Computed values

## indium gallium sulfide (InGaS₃) (C2/m, #12), biaxial ε∥ = +0.5%, (001) plane
PET-OMAD-S (machine-learned potential) results
atomic volume: 21.6 Å³/atom

## GaAlAsP (I2₁2₁2₁, #24)
r²SCAN results
atomic volume: 21.5 Å³/atom

## magnesium orthostannate (Mg₂SnO₄) (Pbam, #55)
PET-OMat-S (machine-learned potential) results
atomic volume: 11.5 Å³/atom

## ordered Hf₀.₅Ti₀.₅Se₂ (P2₁/m, #11)
MACE-MPA-0 (machine-learned potential) results
atomic volume: 22.2 Å³/atom

## ZrSiC₂ (P3m1, #156), at a pressure of 9 GPa
PBEsol results
atomic volume: 12.5 Å³/atom

## titanium platinum silicide (TiPt₃Si₄) (Pm, #6)
PBEsol results
atomic volume: 15.0 Å³/atom

## ordered Ge₁.₅Si₁.₅N₄ (R3, #146)
SevenNet-l3i5 (machine-learned potential) results
atomic volume: 10.7 Å³/atom

## indium gallium aluminum sulfide (In₂GaAlS₆) (P6̄m2, #187)
SevenNet-0 (machine-learned potential) results
atomic volume: 21.6 Å³/atom

## boron nitride (BN) (Fmm2, #42), biaxial ε∥ = +1.5%, (010) plane
rev-vdW-DF2 results
atomic volume: 9.3 Å³/atom
lab value: unstrained BN (F-43m): volume = 5.91 Å³/atom (diffraction)

## trigonal Se (P3221), -0.5% biaxial strain in the (0001) plane
r²SCAN+D3(BJ) results
atomic volume: 26.8 Å³/atom
lab value: unstrained Se (P3121): volume = 27.26 Å³/atom (diffraction)

## NbW₃S₃Se₅ (Pm, #6), biaxial ε∥ = +1.2%, (001) plane
PBE+D3(BJ) results
atomic volume: 19.6 Å³/atom

## HfTiSi4 (Amm2)
PET-OMat-S (machine-learned potential) results
atomic volume: 15.4 Å³/atom

## gallium aluminum arsenide (GaAl₂As₃) (P3m1, #156), biaxial ε∥ = +1.2%, (0001) plane
PBE results
atomic volume: 24.1 Å³/atom

## WMoN (I41md), +1% uniaxial strain along [110]
PET-MAD-S 1.6 (machine-learned potential) results
atomic volume: 12.0 Å³/atom

## intermetallic VNbMo₂ (P2/m, #10)
revPBE results
atomic volume: 16.0 Å³/atom

## GeTeO₄ (Cmmm, #65)
PBEsol results
atomic volume: 11.9 Å³/atom

## cubic perovskite KNiF3 (Pm-3m)
PBE results
atomic volume: 13.3 Å³/atom

## L12 Co₃Pt, at a pressure of 15 GPa
SevenNet-l3i5 (machine-learned potential) results
atomic volume: 11.4 Å³/atom

## Ge7Si (P3m1), -2.25% uniaxial strain along [11-20]
PET-OMAD-S (machine-learned potential) results
atomic volume: 22.1 Å³/atom

## layered LiCoO2 (R-3m), -0.5% biaxial strain in the (11-20) plane
PET-MAD-S 1.6 (machine-learned potential) results
atomic volume: 7.9 Å³/atom
lab value: unstrained LiCoO2 (R-3m): volume = 8.06 Å³/atom (diffraction)

## ordered Mo₀.₅W₀.₅Te₂ (P6̄m2, #187)
rev-vdW-DF2 results
atomic volume: 25.4 Å³/atom

## In₂Sb₂AlP₅ (Cm, #8)
SevenNet-l3i5 (machine-learned potential) results
remark: doubtful: it relaxed to a cell whose proportions differ from the given one's by over 8%
atomic volume: 26.2 Å³/atom

## ordered GeS₀.₅Te₀.₅ (Cm, #8), biaxial ε∥ = +1%, (001) plane
PBE results
atomic volume: 25.4 Å³/atom

## Hf2GeO6 (I4/mmm)
SevenNet-0 (machine-learned potential) results
atomic volume: 10.5 Å³/atom